{"compound": "Al₃Mn₂Ru", "space_group": "P4/mmm, No. 123", "method": "DFT (r2SCAN)", "remark": "doubtful", "average volume per atom [Å³ per atom]": 14}
{"compound": "SSe₉Zr₅", "space_group": "P3m1, No. 156", "method": "rVV10", "elastic stiffness c33 [GPa]": 44.14, "elastic stiffness c44 [GPa]": 11.12, "polycrystalline Poisson's ratio ν (Hill average)": 0.239}
{"compound": "Ge₂NbSi₄W₂", "space_group": "Fmm2, No. 42", "system": "-2.25% [010] uniaxial strain", "method": "hybrid DFT (HSE06)", "electronic DOS in a window of about ±0.2 eV centered on the Fermi energy [states/eV per atom]": 0.237}
{"compound": "AgCo₂Nb", "space_group": "Pm3̄m, No. 221", "method": "AM05", "remark": "doubtful: it includes the strain energy of another functional's geometry", "energy relative to the Fm3̄m ordering [meV per atom]": -6.877}
{"compound": "P₂PbSi", "space_group": "I4̄2d, No. 122", "system": "lattice fixed to that of CdSiP₂", "method": "DFT (PBEsol)", "electronic DOS in a window of about ±0.2 eV centered on the Fermi energy [states/eV per atom]": 0.302}
{"compound": "Ag₅S₄Sb", "space_group": "C2/m, No. 12", "method": "SOGGA", "formation energy from the elements [eV/atom]": 0.0}
{"compound": "AgMnTe₂Tl", "space_group": "F222, No. 22", "method": "DFT (PBEsol)", "formation energy from the elements [eV/atom]": -0.1}
{"compound": "Al₄LuPd₅", "space_group": "P4/mmm, No. 123", "method": "DFT (r2SCAN)", "ρ_calc [g/cm3]": 8.885, "mean distance to the closest neighbouring atom [angstrom]": 2.664, "lattice parameter a [angstrom]": 3.097, "lattice parameter c [angstrom]": 15.88, "mean distance d_avg of the 14 nearest atoms from the Lu site [angstrom]": 3.081}
{"compound": "Al₅Mn₃", "space_group": "P4/mmm, No. 123", "method": "PET-OMat-S (machine-learned potential)", "formation energy from the elements [eV/atom]": -0.2}
{"compound": "Se₂W", "space_group": "Pa3̄, No. 205", "system": "at p = 8 GPa", "method": "rev-vdW-DF2", "average volume per atom [Å³ per atom]": 19, "measured": "Se2W (P63/mmc) at ambient pressure: volume = 20.26 Å³/atom (diffraction)"}
{"compound": "MnNbPd₆", "space_group": "P4/mmm, No. 123", "method": "MACE-MPA-0 (machine-learned potential)", "remark": "without LO-TO splitting", "highest-frequency Γ mode without LO–TO splitting [cm-1]": 205}
{"compound": "Al2TaNbO8", "space_group": "Cm", "method": "DFT (LDA)", "remark": "doubtful: it includes the strain energy of another functional's geometry", "formation energy from the elements [eV/atom]": -3.2}
{"compound": "As₄CSi₂", "space_group": "Aea2, No. 41", "method": "hybrid DFT (HSE06)", "computed lowest direct band-gap energy E_dir [eV]": 1.023}
{"compound": "IrKS₂", "space_group": "P3̄m1, No. 164", "method": "GW (G₀W₀@HSE06)", "computed lowest direct band-gap energy E_dir [eV]": 2.700}
{"compound": "Ga₃InP₃Sb", "space_group": "P3m1, No. 156", "method": "DFT (r2SCAN)", "formation energy from the elements [eV/atom]": -0.3}
{"compound": "Nb₇Ni₆ μ phase", "system": "-1% [11̄00] uniaxial strain", "method": "DFT (PBEsol)", "electronic DOS in a window of about ±0.4 eV centered on the Fermi energy [states/eV per atom]": 1.002, "E(ε) − E(0) [meV per atom]": 1.311, "σ_uniaxial (tensile > 0) [GPa]": -2.723}
{"compound": "AlCd₂", "space_group": "Immm, No. 71", "method": "DFT (LDA)", "average volume per atom [Å³ per atom]": 19}
{"compound": "NaAlTiSe4", "space_group": "I-4", "method": "DFT (PBEsol)", "formation energy from the elements [eV/atom]": -0.9}
{"compound": "Cl₅Cs₂In", "space_group": "P4/mmm, No. 123", "system": "-0.5% [100] uniaxial strain", "method": "DFT (r2SCAN)", "remark": "doubtful", "harmonic mean of the directional hole effective masses [m_0]": 1.754}
{"compound": "C₂Cl₄N₃P", "space_group": "Cmcm, No. 63", "system": "at p = 1.5 GPa", "method": "HSE06+D3", "lattice parameter a [angstrom]": 6.878, "b [angstrom]": 12.61, "lattice parameter c [angstrom]": 8.414, "ρ_calc [g/cm3]": 2.173, "mean distance to the closest neighbouring atom [angstrom]": 1.549, "minimum distance from P to its nearest neighbors [angstrom]": 1.607}
{"compound": "IrPt₂Si₄", "space_group": "C2/m, No. 12", "method": "DFT (r2SCAN)", "computed band gap [eV]": 0.0}
{"compound": "CsLiO₂", "space_group": "C2/c, No. 15", "method": "DFT (r2SCAN)", "mean distance d_avg of the 4 nearest atoms from the Li site [angstrom]": 1.866}
{"compound": "Cd₂Fe₃Tl", "space_group": "P4/mmm, No. 123", "method": "DFT (LDA)", "total magnetic moment per atom [Bohr magnetons per atom]": 1.2}
{"compound": "CuGa₄MnSc₂", "space_group": "Amm2, No. 38", "method": "GAM", "total magnetic moment per atom [Bohr magnetons per atom]": 0.3}